DFT results

Task: estimate the r2SCAN+U result for KNiFeF$_{6}$ (P4mm, no. 99).
Answer: maximum on-site magnetic moment 3.97 μ_B, magnetization 0.00 T and E(lowest non-FM order) − E(FM) -98 meV per magnetic atom

Task: estimate the rev-vdW-DF2 result for lutetium oxybromide (LuOBr) (P4/nmm, no. 129).
Answer: V/N 19.7 Å^3/atom
In the lab, it shows a volume of 19.73 Å³/atom (293 K, diffraction).

Task: estimate the r²SCAN result for U$_{3}$Cu$_{4}$P$_{4}$N$_{2}$ (I4/mmm, no. 139).
Answer: crystal density 9.57 g/cm3, decomposition energy (negative if stable) 41 meV atom⁻¹, cohesive energy (E$_{coh}$) 5.18 eV/atom and total DOS at the Fermi energy 0.42 per eV per atom

Q: What does GGA-PBE give for TiNb$_{3}$ (Fm$\bar{3}$m, no. 225)?
A: The shear modulus G is 22 GPa and the modulus of elasticity is 64 GPa.
Experimentally, Ti0.25Nb0.75 (alloy, Im-3m) has a Young's modulus of 104 GPa (298 K, dynamic impact).

Task: estimate the r²SCAN result for CsKTl$_{2}$Cl$_{4}$ (I4/mmm, no. 139).
Answer: magnetization M 0.00 μ_B/atom

Task: estimate the r²SCAN result for Ca$_{3}$ZnN$_{4}$ (P4/nmm, no. 129).
Answer: formation energy per atom -0.73 eV/atom

Task: estimate the r²SCAN result for BaTh6Pt3 (P63mc).
Answer: formation energy per atom -0.64 eV/atom

Task: estimate the r²SCAN result for Cu$_{3}$S$_{2}$ (F$\bar{4}$3m, no. 216).
Answer: V/N 15.8 Å^3/atom

Task: estimate the GGA-PBE result for Si$_{3}$B$_{2}$O$_{6}$(BO$_{3}$)$_{2}$ (C2, no. 5).
Answer: crystal density 0.99 g/cm3, decomposition energy (negative if stable) 46 meV atom⁻¹ and cohesive energy (E$_{coh}$) 6.53 eV/atom

Task: estimate the HSE06 result for Rb2FeF4 (I4/mmm).
Answer: magnetization M 0.00 μ_B/atom

Task: estimate the r2SCAN+rVV10 result for Fr3AlCl6 (R-3c).
Answer: formation energy per atom -2.13 eV/atom

Task: estimate the r2SCAN+rVV10 result for Pb$_{3}$(CO$_{3}$)$_{2}$F$_{2}$ (C2/m, no. 12).
Answer: crystal density 7.28 g/cm3, decomposition energy (negative if stable) 28 meV atom⁻¹ and cohesive energy (E$_{coh}$) 5.11 eV/atom

Q: What does r²SCAN give for TaNF (P2$_{1}$/c, no. 14)?
A: The magnetization M is 0.00 μ_B/atom.

Q: What does r2SCAN+U+rVV10 give for Cr2P2O7 (C2/m)?
A: The magnetization M is 0.00 μ_B/atom.

Task: estimate the r²SCAN result for Co$_{2}$NiB$_{3}$ (Cmcm, no. 63).
Answer: formation energy per atom -0.27 eV/atom

Task: estimate the r²SCAN result for NaGaH$_{2}$ (Pnma, no. 62).
Answer: magnetization M 0.00 μ_B/atom